A (130)-oriented surface of Nd₁₁Ir₄Tl₉ in Cmmm, orthorhombic was studied in r²SCAN, where its work function Φ equals 3.33 eV.
Bᵢ in CaAl₂O₄ in P2₁/c, monoclinic was studied in r²SCAN, where its B–host binding energy for a single guest atom equals -4.47 eV.
Within r²SCAN, neutral V(Ta) in CrTaO₄ in I4₁md, tetragonal is found to have a net magnetic moment of the vacancy supercell relative to the pristine supercell of 0.96 μ_B.
Within r²SCAN, a (130)-oriented surface of MnAl₂Ge in Cmcm, orthorhombic is found to have a work function Φ of 4.33 eV.
In the lab, VO2 (P21/c) shows a bulk modulus of 194 GPa (monoclinic M1, single crystal, 300 K, single-crystal XRD equation of state). VO2(M1) in P21/c was studied in r2SCAN+U+rVV10, where its incompressibility equals 224 GPa.
Li₂FeCrO₄ in C2/m, monoclinic was studied in r2SCAN+U (remark: the magnetic order is undecided), where its total magnetic moment per atom equals 0.25 μB/atom.
PbSnTe₂ in P4/mmm, tetragonal was studied in HSEsol, where its total magnetic moment per atom equals 0.00 μB/atom.
A (111)-oriented surface of Mg₃As₂ in Ia3̄, cubic was studied in r2SCAN+rVV10, where its γ_surf equals 0.69 J/m^2.
Within r²SCAN, Zr10MnBi5 in I422 is found to have an elastic shear modulus of 50 GPa and an E of 130 GPa.
Within r²SCAN, the (001) surface of Tb5Pd2Sb in I4/mcm (remark: on the Sb side of (001), S next to Tb, H to Pd and Tb) is found to have a r2SCAN dissociative adsorption energy of H₂S (adjacent fragments) of -2.39 eV.
V4Mo3Al in P4/mmm was studied in GGA-PBEsol, where its formation enthalpy equals -0.13 eV/atom.
Within r²SCAN, a (001)-oriented surface of Ni₁₅ZnGe₄ in P4/mmm, tetragonal is found to have a γ_surf of 2.19 J/m^2.